First-principles data

With DFT-PBEsol, we obtain for tetragonal STO(100) (space group I4/mcm) (film thickness 11.0 Å) an ionisation energy of 6.3 eV. As measured, SrTiO3 (cubic perovskite, Pm-3m) has an ionisation energy of 7.5 eV ((001) face, photoelectron spectroscopy).

Calculations on a (11-20) slab of magnesium cadmium zinc sulfide MgCdZn2S4 (space group P3m1) (film thickness 9.9 Å) with DFT-PBE yield an ionisation energy of 6.0 eV.

Calculations on a sheet of 1T-platinum diselenide (2L) with DFT-r2SCAN yield an ionisation energy of 5.0 eV.

With rev-vdW-DF2, we obtain for a sheet of alpha-MoO3 (space group Pnma) (2 layers) an ionisation energy of 8.7 eV. As measured, MoO3 (Pnma) has an ionisation energy of 9.5 eV.

With WC, we obtain for a (11-20) slab of scandium gold germanide ScAuGe (space group P63mc) (film thickness 8.7 Å) an ionisation energy of 4.1 eV.

Calculations on Si3Ge2Sn(100) (space group Imm2) (H-terminated 6.0 Å slab) with DFT (LDA) yield an ionisation energy of 4.6 eV.

Calculations on a (110) slab of sodium silver chloride NaAgCl2 (space group P4/mmm) (film thickness 11.0 Å) with DFT-r2SCAN yield an ionisation energy of 5.2 eV.

Calculations on a sheet of Bi3SbSe2Te4 (space group Pm) (2L) with DFT (LDA) (remark: doubtful) yield an ionisation energy of 5.2 eV.

With revPBE+D3(BJ), we obtain for a sheet of BiTeI (space group P3m1) (1 layer) (remark: doubtful) an ionisation energy of 5.4 eV.

Calculations on CdHg4SeTe4(11-20) (space group R3m) (film thickness 6.8 Å) with PBE+D3(BJ) yield an ionisation energy of 4.9 eV.

Calculations on a (100) slab of tin hafnium oxide SnHfO4 (space group Cmmm) (film thickness 10.2 Å) with DFT-r2SCAN yield an ionisation energy of 7.5 eV.

Calculations on a sheet of SnSb2Te4 (space group R-3m) (1-layer-thick film) with DFT (LDA) yield an ionisation energy of 5.1 eV.

Calculations on AlInPSb(11-20) (space group R3m) (film thickness 4.3 Å) with DFT-PBE yield an ionisation energy of 5.3 eV.

Calculations on a sheet of theophrastite (H2NiO2) (3L) with PW91 yield an ionisation energy of 2.4 eV.

With HSE06@PBE, we obtain for Al3PAs2(010) (space group Imm2) (film thickness 18.0 Å) an ionisation energy of 5.8 eV.

With r²SCAN+D3(BJ), we obtain for a (101) slab of Bi2O2S (bismuth oxysulfide) (space group I4/mmm) (film thickness 7.3 Å) an ionisation energy of 5.1 eV.

With DFT-PBE, we obtain for polar orthorhombic zirconium dioxide(100) (film thickness 10.6 Å) (remark: doubtful: the cells may differ in a second way, such as a distortion that only some of them made, so their differences needn't come from the stated change) an ionisation energy of 7.1 eV.

Calculations on hexagonal germania(0001) (film thickness 9.5 Å) with DFT (LDA) yield an ionisation energy of 8.6 eV.

With PBE+D3, we obtain for a (11-20) slab of cadmium zinc sulfide CdZnS2 (space group P3m1) (film thickness 7.9 Å) an ionisation energy of 6.2 eV.

Calculations on a neutral Al monovacancy in a sheet of MgAl2H8 (magnesium aluminum hydride) (44 atoms per supercell) with SCAN (remark: doubtful) yield an ionisation energy of 6.6 eV.

Calculations on a sheet of 4H-SnS2 (space group P63mc) (1 layer) with HSEsol yield an ionisation energy of 7.4 eV. Measurements on SnS2 (P-3m1) find an ionisation energy of 6.44 eV (single crystal, 300 K, slight surface contamination, possible band bending, XPS).

With rVV10, we obtain for a sheet of MoSeTe (space group P-3m1) (3L) (remark: doubtful) an ionisation energy of 4.3 eV.

With RPBE, we obtain for Al3As2Bi(100) (space group I-4m2) (film thickness 10.4 Å) an ionisation energy of 4.3 eV.

Calculations on a sheet of 3R-tungsten disulfide (space group R3m) (3L) with optB88-vdW (remark: doubtful) yield an ionisation energy of 5.3 eV. In experiments on WS2 (R3m), the ionisation energy is 5.74 eV (film, 1 layer).